Calculations on the (110) surface of α-WB [I41/amd] (4.4 Å film) with r²SCAN (remark: doubtful: it includes the strain energy of another functional's geometry) yield an E_surf of 2.50 J/m2.

Calculations on the (0001) facet of MnFe2 [P-3m1] (9.7 Å slab) with GGA-PBE (remark: doubtful) yield a magnetization M of 1.34 Bohr magnetons per atom.

With LDA (VWN), we obtain for FeCu [P4/mmm] a mean density of states in a window of roughly ±0.2 eV centred on EF of 1.032 states/eV per atom, an average vF of 3.465 10⁵ m/s, a spin polarization near the Fermi level of -56.31 % and a largest single-site spin moment (m_max) of 2.341 Bohr magnetons. In experiments on Fe0.5Cu0.5 (alloy, Fm-3m), the ordered moment is 2.35 μB (for Fe, low-temperature saturation magnetization).

With GGA-PBEsol, we obtain for In-site Zn (Zn(In)) (site 1 of 2) in In2GaSb3 [P3m1] (1 in every 8 substituted) a mean density of states in a window of roughly ±0.4 eV centred on EF of 0.151 states/eV per atom.

With PET-MAD-S 1.6 (machine-learned potential), we obtain for a two-dimensional structure of TiPtS3Te a formation energy of -0.84 eV atom⁻¹.

Calculations on the (100) facet of WMoSi4 [Cmmm] (4.6 Å slab) with GGA-PBE yield a computed VBM–CBM gap of 0.00 eV.

Calculations on O-site N (N(O)) (next to 4 Y) in lanthanum yttrium oxide (LaYO3) [P-3m1] (16.7% N doping) with BLYP yield a total spin moment per cell of 1 Bohr magnetons and a largest single-site spin moment (m_max) of 0.468 Bohr magnetons.

Calculations on PtCoGeSi [P4mm] with LDA yield an average vF of 3.393 10⁵ m/s.

Calculations on the (100) facet of MnP-type molybdenum monoarsenide (9.1 Å slab) with GGA-PBE yield a work function of 4.73 eV.

Calculations on the (11-20) facet of InGaSbAs [P3m1] (4.4 Å slab) with GGA-PBE yield an electron affinity of 3.64 eV.

With r²SCAN, we obtain for the (010) surface of Ti5VC6 [C2/m] (9.0 Å film) (remark: doubtful: it includes the strain energy of another functional's geometry) an E_surf of 3.80 J/m2.

With GGA-PBE, we obtain for K substituting for Sr in SrCuO2 [Cmcm] (1 in 8) a mean density of states in a window of roughly ±0.4 eV centred on EF of 0.161 states/eV per atom.

With GGA-PBE, we obtain for PtNiGe2 [P21/m] (remark: doubtful: it includes the strain energy of another functional's geometry) a formation energy of -0.38 eV atom⁻¹.

Calculations on the (010) facet of MgCd2C3N6 [C2/m] (5.2 Å slab) with r²SCAN yield an E_surf of 0.63 J/m2.

With r²SCAN+D4, we obtain for Sr-site La (La(Sr)) in cotunnite-type strontium hydride [Pnma] (1 in every 8 substituted) (remark: doubtful) a total spin moment per cell of 0.276 Bohr magnetons and a largest single-site spin moment (m_max) of 0.056 Bohr magnetons.

Calculations on a two-dimensional structure of BiSbSe3 with PW91 yield an ionisation energy of 5.49 eV.

With GGA-PBEsol, we obtain for the (110) surface of L10 NiFe [P4/mmm] (8.7 Å film) a mean density of states in a window of roughly ±0.2 eV centred on EF of 0.871 states/eV per atom, a spin polarization near the Fermi level of -60.33 % and a largest single-site spin moment (m_max) of 2.910 Bohr magnetons.

Calculations on the (010) facet of In2AlP2Sb [Imm2] (8.6 Å slab) with HSE06 yield an electron affinity of 3.76 eV.

With GGA-PBE, we obtain for Ba2OTe [C2/m] (at a (11-20) biaxial strain of +0.75%, indices referred to the ordered structure's axes) a lattice parameter along the a axis of 7.649 Å, a lattice parameter b of 4.336 Å and a lattice parameter c of 7.971 Å.

With GGA-PBEsol, we obtain for the (11-20) facet of CoPtNi [P3m1] (5.2 Å slab) an E_surf of 2.40 J/m2.

Calculations on a neutral Te-site vacancy (V(Te)) (site 5 of 6) in a sheet of Bi3SbTe6 (20-atom supercell) with PBE0@PBE (remark: doubtful) yield an electron affinity of 3.87 eV.

With GGA-PBE, we obtain for the (11-20) facet of Ru3Cu [P-6m2] (6.8 Å slab) an avg. NN distance rNN of 2.554 Å, a geometric slab thickness excluding atomic radii of 5.244 Å and a minimum interatomic distance of 2.490 Å.

With GGA-PBE, we obtain for the (100) facet of CoFe [Cmmm] (7.1 Å slab) a mean density of states in a window of roughly ±0.2 eV centred on EF of 1.016 states/eV per atom, a spin polarization near the Fermi level of -79.04 % and a largest single-site spin moment (m_max) of 2.939 Bohr magnetons.

With GGA-PBE, we obtain for scandium aluminate (ScAlO3) [R3c] a lattice parameter along the a axis of 5.106 Å, a lattice parameter c of 13.34 Å, a calculated density of 3.969 g cm⁻³, an avg. NN distance rNN of 1.927 Å and a mean nearest-neighbour (NN) distance of scandium for a coordination number of 6 of 2.137 Å. As measured, ScAlO3 (perovskite, Pnma) has a density of 4.28 g/cm³.